Computed values

compound & space group & lab value & theory & remark & result \\
\hline
Na$_{4}$Zr$_{2}$Si$_{3}$O$_{12}$ & R-3c, rhombohedral & - & G0W0 with the Bethe-Salpeter equation (from r²SCAN) & - & calculated optical bandgap at the G0W0/BSE level 6.33 eV; lowest G₀W₀-BSE excitation energy at Q = 0 6.33 eV; calculated excitonic binding energy entering the optical bandgap 0.96 eV \\
diaspore-type scandium oxyhydroxide & - & - & G0W0 with the Bethe-Salpeter equation (from r²SCAN) & - & calculated optical bandgap at the G0W0/BSE level 6.65 eV; lowest G₀W₀-BSE excitation energy at Q = 0 6.71 eV; calculated excitonic binding energy entering the optical bandgap 0.97 eV \\
π-lutetium borate & - & - & G0W0 with the Bethe-Salpeter equation (from r²SCAN) & estimated for the indirect exciton, with the direct one at 7.48 eV & calculated optical bandgap at the G0W0/BSE level 7.38 eV \\
cubic rubidium hexabromostannate & - & - & G0W0 with the Bethe-Salpeter equation (from r²SCAN) & - & calculated optical bandgap at the G0W0/BSE level 2.95 eV; lowest G₀W₀-BSE excitation energy at Q = 0 2.95 eV; calculated excitonic binding energy entering the optical bandgap 0.56 eV \\
scheelite-type barium molybdate & I4$_{1}$/a, tetragonal & optical gap 4.3 eV (scheelite, powder, solid-state synthesis at 900 C, crystallite size 154 nm, UV-Vis absorption) & G0W0 with the Bethe-Salpeter equation (from r²SCAN) & - & calculated optical bandgap at the G0W0/BSE level 4.52 eV; lowest G₀W₀-BSE excitation energy at Q = 0 4.52 eV; calculated excitonic binding energy entering the optical bandgap 2.07 eV \\
CdSb2O6 & P-31m & optical gap 3.48 eV (at an unstated temperature, from a diffuse-reflectance Tauc plot, on a powder) & G0W0 with the Bethe-Salpeter equation (from r²SCAN) & estimated for the indirect exciton, with the direct one at 4.13 eV & calculated optical bandgap at the G0W0/BSE level 3.83 eV \\
NaMg$_{2}$PBr$_{2}$ & P-3m1, trigonal & - & G0W0 with the Wannier-Mott model (from r²SCAN) & with the binding by the Wannier-Mott model & calculated optical bandgap at the G0W0/BSE level 3.89 eV \\
NaLiO & P4/nmm, tetragonal & - & G0W0 with the Bethe-Salpeter equation (from r²SCAN) & - & calculated optical bandgap at the G0W0/BSE level 5.91 eV; lowest G₀W₀-BSE excitation energy at Q = 0 5.91 eV; calculated excitonic binding energy entering the optical bandgap 0.81 eV \\
(NH$_{4}$)$_{2}$S$_{4}$ & C2, monoclinic & - & G0W0 with the Bethe-Salpeter equation (from r²SCAN) & - & calculated optical bandgap at the G0W0/BSE level 2.88 eV; lowest G₀W₀-BSE excitation energy at Q = 0 2.90 eV; calculated excitonic binding energy entering the optical bandgap 1.38 eV \\
Rb2Al2Se3S & P1 & - & G0W0 with the Wannier-Mott model (from r²SCAN) & with the Wannier-Mott model standing in for that equation & calculated optical bandgap at the G0W0/BSE level 4.55 eV \\
LuHBr$_{2}$ & P6$_{3}$/mmc, hexagonal & - & G0W0 with the Bethe-Salpeter equation (from r²SCAN) & - & calculated optical bandgap at the G0W0/BSE level 5.17 eV; lowest G₀W₀-BSE excitation energy at Q = 0 5.22 eV; calculated excitonic binding energy entering the optical bandgap 0.42 eV \\
Cs2InCl5 & Cmcm & - & G0W0 with the Bethe-Salpeter equation (from r²SCAN) & - & calculated optical bandgap at the G0W0/BSE level 4.68 eV; lowest G₀W₀-BSE excitation energy at Q = 0 4.73 eV; calculated excitonic binding energy entering the optical bandgap 1.12 eV \\
phoenicochroite (basic lead chromate) & - & Pb2CrO5 (C2/m): band gap 2.2 eV (film, spectral photoconductivity) & G0W0 with the Bethe-Salpeter equation (from r²SCAN) & estimated for the indirect exciton, with the direct one at 2.97 eV & calculated optical bandgap at the G0W0/BSE level 2.74 eV \\
RbNa$_{2}$BO$_{3}$ & Pmmn, orthorhombic & - & G0W0 with the Bethe-Salpeter equation (from r²SCAN) & estimated for the indirect exciton, with the direct one at 5.78 eV & calculated optical bandgap at the G0W0/BSE level 5.50 eV \\
Cs$_{2}$HBr & P4/mmm, tetragonal & - & G0W0 with the Bethe-Salpeter equation (from r²SCAN) & estimated for the indirect exciton, with the direct one at 5.03 eV & calculated optical bandgap at the G0W0/BSE level 4.62 eV \\
BaB$_{2}$S$_{2}$O$_{10}$ & P3$_{2}$21, trigonal & - & G0W0 with the Bethe-Salpeter equation (from r²SCAN) & - & calculated optical bandgap at the G0W0/BSE level 8.44 eV; lowest G₀W₀-BSE excitation energy at Q = 0 8.44 eV; calculated excitonic binding energy entering the optical bandgap 1.20 eV \\
BaSrH3Cl & P3m1 & - & G0W0 with the Bethe-Salpeter equation (from r²SCAN) & estimated for the indirect exciton, with the direct one at 3.89 eV & calculated optical bandgap at the G0W0/BSE level 3.71 eV \\
strontiohurlbutite (SrBe$_{2}$(PO$_{4}$)$_{2}$) & - & - & G0W0 with the Bethe-Salpeter equation (from r²SCAN) & - & calculated optical bandgap at the G0W0/BSE level 8.44 eV; lowest G₀W₀-BSE excitation energy at Q = 0 8.44 eV; calculated excitonic binding energy entering the optical bandgap 0.91 eV \\
NaMg$_{2}$PS & P3m1, trigonal & - & G0W0 with the Wannier-Mott model (from r²SCAN) & with the Wannier-Mott model standing in for that equation & calculated optical bandgap at the G0W0/BSE level 2.72 eV \\
NaB$_{2}$CN & Pbcm, orthorhombic & - & G0W0 with the Bethe-Salpeter equation (from r²SCAN) & estimated for the indirect exciton, with the direct one at 2.37 eV & calculated optical bandgap at the G0W0/BSE level 1.77 eV \\
TiGe$_{2}$O$_{6}$ & Pnnm, orthorhombic & - & G0W0 with the Bethe-Salpeter equation (from r²SCAN) & - & calculated optical bandgap at the G0W0/BSE level 3.19 eV; lowest G₀W₀-BSE excitation energy at Q = 0 3.19 eV; calculated excitonic binding energy entering the optical bandgap 0.33 eV \\
Ba2CaB6O12 & R-3m & Ba2CaB6O12 (R-3): optical gap 6.97 eV (single crystal, UV transmission cutoff) & G0W0 with the Bethe-Salpeter equation (from r²SCAN) & estimated for the indirect exciton, with the direct one at 7.21 eV & calculated optical bandgap at the G0W0/BSE level 7.09 eV \\
lithium metaborate & P4$_{1}$2$_{1}$2, tetragonal & LiBO2 (P21/c): optical gap 7.56 eV (vacuum-UV transmission cutoff) & G0W0 with the Bethe-Salpeter equation (from r²SCAN) & estimated for the indirect exciton, with the direct one at 10.39 eV & calculated optical bandgap at the G0W0/BSE level 10.21 eV \\
Cs$_{2}$NaGaH$_{6}$ & Fm-3m, cubic & - & G0W0 with the Bethe-Salpeter equation (from r²SCAN) & estimated for the indirect exciton, with the direct one at 3.21 eV & calculated optical bandgap at the G0W0/BSE level 2.75 eV \\
wurtzite zinc sulphide & - & band gap 3.91 eV (2H, 2 K, gap at Gamma) & G0W0 with the Wannier-Mott model (from r²SCAN) & with the Wannier-Mott model standing in for that equation & calculated optical bandgap at the G0W0/BSE level 3.68 eV \\
spinel sodium tungstate & - & - & G0W0 with the Bethe-Salpeter equation (from r²SCAN) & - & calculated optical bandgap at the G0W0/BSE level 5.42 eV; lowest G₀W₀-BSE excitation energy at Q = 0 5.42 eV; calculated excitonic binding energy entering the optical bandgap 2.37 eV \\
B4 magnesium selenide & - & MgSe (zinc blende, F-43m): band gap 4.05 eV (300 K) & G0W0 with the Wannier-Mott model (from r²SCAN) & with the Wannier-Mott model standing in for that equation & calculated optical bandgap at the G0W0/BSE level 4.51 eV \\
BaMgPH & P4/nmm, tetragonal & - & G0W0 with the Bethe-Salpeter equation (from r²SCAN) & - & calculated optical bandgap at the G0W0/BSE level 2.51 eV; lowest G₀W₀-BSE excitation energy at Q = 0 2.55 eV; calculated excitonic binding energy entering the optical bandgap 0.21 eV \\
tetragonal thallium pertechnetate & - & - & G0W0 with the Bethe-Salpeter equation (from r²SCAN) & - & calculated optical bandgap at the G0W0/BSE level 3.43 eV; lowest G₀W₀-BSE excitation energy at Q = 0 3.50 eV; calculated excitonic binding energy entering the optical bandgap 1.01 eV \\
vanadyl phosphate & C2, monoclinic & - & G0W0 with the Bethe-Salpeter equation (from r²SCAN) & estimated for the indirect exciton, with the direct one at 2.80 eV & calculated optical bandgap at the G0W0/BSE level 2.64 eV \\
inverse spinel magnesium orthostannate & Imma, orthorhombic & - & G0W0 with the Bethe-Salpeter equation (from r²SCAN) & - & calculated optical bandgap at the G0W0/BSE level 5.08 eV; lowest G₀W₀-BSE excitation energy at Q = 0 5.08 eV; calculated excitonic binding energy entering the optical bandgap 0.41 eV \\
K$_{2}$Si$_{5}$S$_{11}$ & P1, triclinic & - & G0W0 with the Bethe-Salpeter equation (from r²SCAN) & - & calculated optical bandgap at the G0W0/BSE level 3.83 eV; lowest G₀W₀-BSE excitation energy at Q = 0 3.84 eV; calculated excitonic binding energy entering the optical bandgap 0.44 eV \\